First-principles data

With DFT (PBEsol), we obtain for Sr2AlNbO6 (space group I4/m) a volume per atom of 11.7 A^3/atom.
With MACE-MPA-0 (machine-learned potential), we obtain for In5Al2P2As5 (space group #160) (+2% [0001] uniaxial strain) a volume per atom of 27.2 A^3/atom.
With DFT (PBEsol), we obtain for InAgO (space group #216) a volume per atom of 16.4 A^3/atom.
Calculations on GaB5As6 (space group #25) with GFN1-xTB (tight binding) yield a volume per atom of 14.6 A^3/atom.
With DFT (r2SCAN), we obtain for In4O4SeS (space group #187) a volume per atom of 15.4 A^3/atom.
With DFT (PBE), we obtain for Sc2PbZrO6 (space group #31) (+1.5% [100] uniaxial strain) a volume per atom of 12.9 A^3/atom.
Calculations on CdGa2S4 (cadmium thiogallate) (space group #227) with DFT (PBEsol) yield a volume per atom of 19.9 A^3/atom. When CdGa2S4 (I-4) is measured, the volume is 22.37 Å³/atom (diffraction).
Calculations on Pb2FeTaO6 (lead iron tantalate) (space group #123) with PET-OMat-S (machine-learned potential) (remark: not the ground state) yield a volume per atom of 13.2 A^3/atom.
Calculations on tetragonal lead titanate (+1.5% equibiaxial strain in (001)) with SCAN yield a volume per atom of 12.6 A^3/atom. Experiment gives unstrained PbTiO3 (P4mm) a volume of 12.62 Å³/atom (298 K, diffraction).
With MACE-MPA-0 (machine-learned potential), we obtain for MoSn2 (space group #181) a volume per atom of 19.6 A^3/atom.
Calculations on Lu3CuS3Te2 (space group #189) (-1.5% equibiaxial strain in (10-10)) with MACE-MPA-0 (machine-learned potential) yield a volume per atom of 35.8 A^3/atom.
With DFT (PBE), we obtain for Ga2AlN3 (space group #156) (under 3 GPa pressure) a volume per atom of 11.2 A^3/atom.